Calculated properties

compound & space group & system & functional & remark & result & observed \\
\hline
TbAs₃Te₆ & P2₁/m & - & r²SCAN+rVV10 & - & ρ_calc 6.36 g/cm³; energy relative to competing phases 55 meV atom⁻¹ & - \\
Pd₁₂AgBi₃ & P4/mmm & - & DFT (r2SCAN) & - & V/N 17 A^3/atom & - \\
NiTaO4 & P2/c & - & DFT (r2SCAN) & - & formation energy from the elements -2.2 eV per atom & - \\
NaGdTi₂O₆ & Pmn2₁ & - & r²SCAN+U & - & ρ_calc 5.55 g/cm³; energy relative to competing phases 26 meV atom⁻¹ & - \\
Y₄ZrN₅ & I4/m & - & DFT-LDA & - & formation energy from the elements -2.1 eV per atom & - \\
ErTl7 & P4/mmm & (001) surface & DFT (r2SCAN) & on the second side of (001), next to Tl & energy barrier for dissociating gaseous NH₃ on the surface (r²SCAN) 1.82 eV; ΔE‡_diss(NH₃*, r²SCAN) 1.98 eV; transition-state (TS) energy for NH₃ splitting at the r2SCAN level 1.818 eV; r2SCAN energy of NH₃ fragments coadsorbed on neighboring sites 1.09 eV & - \\
(101̄2)-oriented Y₃Mg₂Pd₃ surface & P6₃/mcm & - & DFT (r2SCAN) & - & WF 3.3 eV & - \\
TlAgSe & Pnma & - & r²SCAN+rVV10 & - & net magnetization 0.0 μB per atom & - \\
ilmenite-type MgGeO3 & R-3 & - & hybrid DFT (HSE06) & - & calculated energy band gap 6.0 eV & MgGeO3 (Pbca): optical gap = 5.68 eV (polycrystal, 295 K, diffuse reflectance) \\
CeCo₂Si₂ & I4/mmm & - & r²SCAN, from the Fermi surface & - & mean plasma energy ħω_p 3.41 eV & - \\
(2 1 0)-oriented Cd₂Si₂AsP₃ surface & C2 & - & r²SCAN+rVV10 & - & surface energy σ 0.9 J/m^2 & - \\
TiGa2Al & P4/mmm & (111) surface & RPBE & - & C adsorption energy (RPBE) 3.05 eV & - \\
10H-SiC & P3m1 & Na at an interstitial site & the study of a defect (r²SCAN, against HSE06's band edges) & - & E_form (mid-gap Fermi level, growth conditions favoring the defect) 5.28 eV; ΔE_f of the interstitial (E_F at mid-gap, μ of the pure element) 5.28 eV & - \\
(2 1 0)-oriented ScPdP surface & Pnma & - & DFT (r2SCAN) & - & surface energy σ 1.1 J/m^2 & - \\
Gd₈Lu₇YO₂₄ & P1̄ & - & hybrid DFT (HSE06) & - & calculated energy band gap 6.1 eV & - \\
beta-TeO₃ & - & - & evGW0 & - & calculated energy band gap 3.7 eV & band gap = 3.25 eV (VF3-type rhombohedral (phase I, beta-TeO3), powder) \\
Co₂Si & Pnma & H at an interstitial site & DFT (r2SCAN) & - & binding energy of an extra hydrogen atom to the host lattice -0.58 eV; ΔV_rel(H_i) 2.3 Å³; ΔM_tot of the cell on adding one H atom -0.36 Bohr magnetons; net magnetic moment reduction caused by one added H atom 0.36 Bohr magnetons & - \\
CaFe2O4-type SrSc₂O₄ & - & - & DFT (PBEsol) & - & net magnetization 0.0 μB per atom & - \\
Nd₅Ge₃O & P6₃/mcm & - & DFT (r2SCAN) & - & V/N 24 A^3/atom & - \\
ordered MgTe₀.₂₅Se₀.₇₅ & R3m & - & QSGW & - & calculated energy band gap 3.9 eV & - \\
Mg₄Ni & P4/nbm & - & DFT (r2SCAN) & - & net magnetization 0.0 μB per atom & - \\
Nb₅GaSn₂ & I4/mcm & - & r²SCAN+rVV10 & - & shear modulus of elasticity 88 GPa; Young's modulus of elasticity 225 GPa & - \\
UTi₄N₄ & I4/m & - & DFT (r2SCAN) & - & net magnetization 0.0 μB per atom & - \\
Sc2TiIr5B2 & P4/mbm & - & DFT (r2SCAN) & - & incompressibility 252 GPa & - \\
Nb5Ge3 & I4/mcm & (411) surface & DFT (r2SCAN) & - & surface energy σ 2.1 J/m^2 & - \\
V₃Zn₃N & Fd3̄m & - & DFT (r2SCAN) & - & formation energy from the elements -0.5 eV per atom & - \\
BiAs & R3m & - & DFT (r2SCAN) & - & ρ_calc 8.23 g/cm³; energy relative to competing phases -33 meV atom⁻¹; E_coh 2.61 eV per atom; electronic density of states at the Fermi level N(E_F) 0.03 per eV per atom & - \\
Tm₂PdGe & P2₁/m & - & DFT (r2SCAN) & - & shear modulus of elasticity 49 GPa; Young's modulus of elasticity 124 GPa & - \\
Nd3TlN & Pm-3m & (110) surface & DFT (r2SCAN) & - & WF 2.4 eV & - \\
ordered Hg₀.₅Zn₀.₅Se & R3m & - & DFT (r2SCAN) & - & ρ_calc 6.78 g/cm³; energy relative to competing phases 35 meV atom⁻¹; E_coh 2.27 eV per atom & - \\
PbNi₂InO₆ & R3 & - & DFT (r2SCAN) & - & shear modulus of elasticity 61 GPa; Young's modulus of elasticity 163 GPa & - \\
MgGeAs₂ & I4̄2d & - & DFT (r2SCAN) & - & incompressibility 60 GPa & - \\